Computed values

[r2SCAN] Ca₂Mg₂Ga₁₅ [R3̄m, no. 166], (011̄5) slab: γ_surf = 0.5 J m⁻²
[PBEsol] Ni2GaO4 [Fd-3m]: bulk modulus K = 207 GPa
[r2SCAN] LaNiTeO6 [C2] (remark: the magnetic order is undecided): max. atomic moment = 0.85 μB, μ_0M_s = 0.10 T, energy of the lowest non-ferromagnetic order relative to the ferromagnetic state = 0.0 meV per magnetic atom
[BEEF-vdW] GdNi2 [Fd-3m]: mass per unit volume = 9.50 g cm⁻³, signed distance to the hull of all other phases (positive above) = -34 meV atom⁻¹, DOS(E_F) = 0.39 per eV per atom
[PBE0] Ba₇VO₂(O₂)₇ [Cm, no. 8] (remark: the magnetic order is undecided): magnetization M = 0.0 μ_B/atom
[r2SCAN] Hf₃Pd₃Al₂ [P6₃/mcm, no. 193]: mean atomic volume = 17 Å3/atom
[r²SCAN+rVV10] CsLuHgTe3 [Cmcm]: heat of formation = -1.1 eV/atom
[r2SCAN] LaAg3Au [P21/m]: modulus of rigidity = 17 GPa, Young modulus = 47 GPa
[SCAN] CaAl₂O₄ (monocalcium aluminate) [P2₁/c, no. 14]: mean atomic volume = 12 Å3/atom [experiment: volume 12.76 Å³/atom (diffraction)]
[r2SCAN] Mg₂Ir₅GeB₂ [P4/mbm, no. 127]: heat of formation = -0.5 eV/atom
[r²SCANh] CaPb7Zr4Ti4O24 [Fmm2]: theoretical band gap including spin-orbit coupling = 3.30 eV, mass per unit volume = 7.52 g cm⁻³, signed distance to the hull of all other phases (positive above) = 46 meV atom⁻¹
[r²SCAN+rVV10] NaAlSiO4 [P213]: magnetization M = 0.0 μ_B/atom
[r2SCAN] orthorhombic molybdenum nickel boride, (112) slab, NSP calculation: WF = 4.9 eV
[r2SCAN] Bi8In3Nb4MoO28 [P1]: bulk modulus K = 89 GPa
[r2SCAN] Sn₃Te₄ [C2/m, no. 12]: heat of formation = -0.2 eV/atom
[r2SCAN] AlIr₂O₆ [P4₂/mnm, no. 136], neutral O vacancy (V_O): net moment change per monovacancy (ΔM_vac) = 0.00 μB
[r2SCAN] Ba₂CaIrO₆ [Fm3̄m, no. 225], (110) slab, slab: large: adsorption energy E_ads of O at the r2SCAN level = 2.06 eV
[r²SCAN+rVV10, against HSE06's band edges] InAsS4 [I-4], Te on As's site: donor level below the CBM = 1.56 eV, energy of the defect's acceptor level (E_VBM = 0) = 1.55 eV, deepest defect transition level, from the nearer of the VBM and CBM = 1.39 eV
[r²SCANh] ZnMnGeO4 [Pnma]: max. atomic moment = 4.22 μB, μ_0M_s = 0.00 T, energy of the lowest non-ferromagnetic order relative to the ferromagnetic state = -18 meV per magnetic atom
[r²SCAN+rVV10] Ba₂Ge₂Te₅ [Pna2₁, no. 33], (010) slab: γ_surf = 0.5 J m⁻²
[G0W0 with the Bethe-Salpeter equation (from r²SCAN)] scheelite hafnium germanate (remark: estimated for the indirect exciton, with the direct one at 6.42 eV): theoretical G0W0+BSE optical gap = 6.31 eV
[LDA] Mg₂HgS₃ [Fdd2, no. 43]: mass per unit volume = 4.22 g cm⁻³, signed distance to the hull of all other phases (positive above) = 60 meV atom⁻¹
[r²SCAN+rVV10] RbPdCd₃ [R3̄m, no. 166], (0001) slab: WF = 2.5 eV
[r²SCAN+U] Ni₃(AsO₄)₂ (nickel(II) arsenate) [Cmce, no. 64]: noncollinear (NCL) energy gain ΔE vs. the lowest collinear (CL) state = 0.0 meV per magnetic atom, stabilisation energy of non-collinear magnetic order at fixed crystal structure = 0.0 meV per magnetic atom, energy lowering from the most stable planar or collinear to a non-coplanar spin structure = 0.0 meV per magnetic atom, stabilization energy of the most stable spin configuration found, collinear or not, relative to the trial's own configuration = 1.6 meV per magnetic atom, m_net per magnetic atom (spins free to rotate) = 0.00 μB, magnetization allowing for noncollinear spins = 0.00 T
[the study of doping limits (r²SCAN, against HSE06's band edges)] ordered CuIn₀.₅Ga₀.₅Te₂ [I4̄, no. 82]: E_CBM − E_pin for n-type doping = 0.43 eV, VBM-referenced Fermi energy at the hole-doping limit = -0.30 eV, doping limit (lesser of n-type and p-type) = -0.30 eV
[r2SCAN] La₂NiO₄ [I4/mmm, no. 139]: modulus of rigidity = 77 GPa, Young modulus = 200 GPa
[r²SCAN+rVV10] AgCd₂ScSe₂S₂ [Cm, no. 8]: mass per unit volume = 4.79 g cm⁻³, signed distance to the hull of all other phases (positive above) = 144 meV atom⁻¹, atomization energy per atom = 3.65 eV/atom
[r2SCAN] Ga₇Al₂₄RuN₃₂ [Cm, no. 8], (100) slab: γ_surf = 2.1 J m⁻²
[a hydrogen-like model (on r²SCAN+rVV10's band mass)] Ag₂HgGeTeSe₃ [Cm, no. 8], Mg interstitial (Mgᵢ) (remark: a hydrogen-like estimate): donor level below the CBM = 0.01 eV, deepest defect transition level, from the nearer of the VBM and CBM = 0.02 eV
[r2SCAN] Hf₂GeP [P6₃/mmc, no. 194], (213̄0) slab: WF = 4.1 eV
[r2SCAN] TmFe₄Si₂ [Pnnm, no. 58], NSP calculation: heat of formation = -0.1 eV/atom
[r2SCAN] BaMg₉Rh₂ [I4₁/amd, no. 141]: heat of formation = -0.2 eV/atom